DFT results

## WTaC₂ (Pmm2)
GGA-PBE results
remark: doubtful: it includes the strain energy of another functional's geometry
formation energy from the elements: -0.2 eV atom⁻¹

## Lu3TiN4 (Pm-3m)
GGA-PBEsol results
S-wave velocity of the polycrystalline material: 3.919 km s⁻¹
Debye temperature from elastic constants: 560.5 K

## GaAl₂As₃ (P3m1)
GGA-PBEsol results
formation energy from the elements: -0.4 eV atom⁻¹

## zinc-blende InP, +0.75% uniaxial strain along [001]
Vashishta (force field) results
strain-induced change in total energy: 0.272 meV atom⁻¹
uniaxial stress (tension positive): 0.464 GPa

## HfZrCAs (P4/mmm)
GGA-PBE results
formation energy from the elements: -0.6 eV atom⁻¹

## delta′-NbN (P63/mmc), +2.4% biaxial strain in the (0001) plane, other dimensions held
GGA-PBEsol results
DOS within ~0.2 eV of E_F: 0.233 states/eV per atom
mean magnitude of the group velocity on the Fermi surface: 4.656 10⁵ m/s
intraband plasma frequency ω_p (isotropic average): 3.559 eV
intraband plasma frequency ω_p (E ∥ ab): 3.309 eV
c-axis Drude plasma frequency: 4.011 eV
bulk resistivity × MFP, directional mean: 19.44 10⁻¹⁶ Ω m²
measured: NbN (Fm-3m): plasma energy = 9.15 eV (film, Drude-Lorentz fit to a published dielectric function), plasma energy = 8.89 eV (film, Drude-Lorentz fit to a published dielectric function)

## 3R-CuAlO₂, +0.5% biaxial strain in the (0001) plane
GGA-PBEsol results
unit-cell edge length a: 2.865 Å
cell parameter along the c axis: 16.90 Å
ρ: 5.082 g/cm^3
average nearest-neighbour interatomic distance: 1.869 Å
distance from copper to the closest atom in its first coordination shell: 1.854 Å
largest Cu–ligand distance in the first coordination shell: 1.854 Å
measured: unstrained CuAlO2 (3-layer polytype, R-3m): a = 2.86, c = 16.94 Å (powder); unstrained CuAlO2 (rhombohedral, R-3m): density = 5.104 g/cm³ (X-ray)

## MgZnO₂ (R3̄m), -1.5% biaxial strain in the (11-20) plane
GGA-PBEsol results
lowest ω_opt(Γ) (< 0 if imaginary): 168.2 cm⁻¹
phonon thermal conductivity κ_ph in the plane normal to c at 300 K: 13.44 W m⁻¹ K⁻¹

## L12 ScAl3 (Pm-3m)
SevenNet-0 (machine-learned potential) results
formation energy from the elements: -0.5 eV atom⁻¹
measured: formation enthalpy = -174 kJ/mol (L12 ordered cubic, 300 K)

## AgAl3 (I4/mmm)
GGA-PBEsol results
Debye temperature from elastic constants: 307.1 K

## TiRhSb (F4̄3m), on the lattice of TiCoSb
GGA-PBEsol results
calculated min. direct gap: 1.933 eV

## Ga₂AlN₃ (P3̄m1)
PBE+rVV10L results
V/N: 9 Å3/atom